DFT results

Task: estimate the SevenNet-l3i5+D3(BJ) (machine-learned potential) result for C7H5Br2NO2 (P-1) (P = 3 GPa) (remark: doubtful: it relaxed to a cell whose proportions differ from the given one's by over 8%).
Answer: cell volume per atom 10 A^3/atom
As measured, C7H5Br2NO2 (P-1) at ambient pressure has a volume of 12.35 Å³/atom (293 K, diffraction).

Task: estimate the r2SCAN+D4 result for MgCdS2 (P4/mmm).
Answer: cell volume per atom 19 A^3/atom

Task: estimate the r²SCAN result for Y2Co4SiGe (Amm2) (antiferromagnetic order between adjacent (010) planes).
Answer: cell volume per atom 16 A^3/atom

Q: What does GGA-PBEsol give for the cadmium iron mercury telluride Cd2FeHgTe4 (Pmm2) (+1.5% uniaxial deformation along [010])?
A: The cell volume per atom is 32 A^3/atom.

Task: estimate the HSE result for K5AgO2Se (P4/mmm) (+2% uniaxial strain along [001]).
Answer: cell volume per atom 29 A^3/atom

Q: What does r²SCAN give for Zr4TiIn5 intermetallic (P4/mmm)?
A: The cell volume per atom is 21 A^3/atom.

Q: What does HISS give for the ruthenium nickel aluminum silicide Ru2Ni3Al3Si2 (Amm2) (ε_biax = +2% in the (001) plane)?
A: The cell volume per atom is 12 A^3/atom.

Task: estimate the GGA-PBEsol result for the mercury cadmium telluride Hg2Cd3Te5 (R3m) (ε_biax = +2% in the (11-20) plane).
Answer: cell volume per atom 35 A^3/atom

Task: estimate the GGA-PBEsol result for Sc3Y4BN8 (P3m1).
Answer: cell volume per atom 15 A^3/atom

Task: estimate the r²SCAN result for B5AlN4Sb2 (R3).
Answer: cell volume per atom 11 A^3/atom

Task: estimate the r²SCAN result for the cesium cadmium titanium oxide Cs2CdTiO4 (I-4).
Answer: cell volume per atom 20 A^3/atom

Q: What does r²SCAN give for Pd4Ni4Si3Ge (I4mm)?
A: The cell volume per atom is 13 A^3/atom.

Q: What does GGA-PBEsol give for Ni6Cu2SnPb11 intermetallic (Pm)?
A: The cell volume per atom is 21 A^3/atom.

Q: What does r²SCAN give for Pt2NiZn intermetallic (Pmmm) (FM state)?
A: The cell volume per atom is 14 A^3/atom.

Q: What does PET-OMAD-S (machine-learned potential) give for Ag7Zn3 (C2/m) (-2% biaxial strain in the (001) plane)?
A: The cell volume per atom is 16 A^3/atom.

Q: What does PET-MAD-S 1.6+D3(BJ) (machine-learned potential) give for Rb2Al2BiAsH2 (Pm) (-1.6% uniaxial deformation along [010])?
A: The cell volume per atom is 25 A^3/atom.

Task: estimate the SevenNet-l3i5 (machine-learned potential) result for B4P3Sb (Amm2).
Answer: cell volume per atom 13 A^3/atom

Task: estimate the DFT-LDA result for HfRu2Cu (P4/mmm) (at 12 GPa).
Answer: cell volume per atom 13 A^3/atom

Q: What does GGA-PBEsol give for Ca2HfSe4 (I4/mmm)?
A: The cell volume per atom is 27 A^3/atom.

Task: estimate the r2SCAN+D3(BJ) result for the hafnium tantalum tin telluride HfTaSnTe6 (P3m1) (+3% uniaxial deformation along [11-20]).
Answer: cell volume per atom 31 A^3/atom

Task: estimate the GGA-PBEsol result for Ir3AgCu4 (Pmm2).
Answer: cell volume per atom 13 A^3/atom

Q: What does optB86b-vdW give for VN (I41md)?
A: The cell volume per atom is 8 A^3/atom.
When VN (Fm-3m) is measured, the volume is 8.82 Å³/atom (293 K, diffraction).

Q: What does PET-OMat-S (machine-learned potential) give for Ni2In (P-3m1)?
A: The cell volume per atom is 14 A^3/atom.
As measured, Ni2In (P63/mmc) has a volume of 12.97 Å³/atom (diffraction).

Q: What does PET-OMat-S (machine-learned potential) give for the lanthanum ruthenium lead silicide LaRuPbSi (P2_1/m) (-1% uniaxial deformation along [010])?
A: The cell volume per atom is 23 A^3/atom.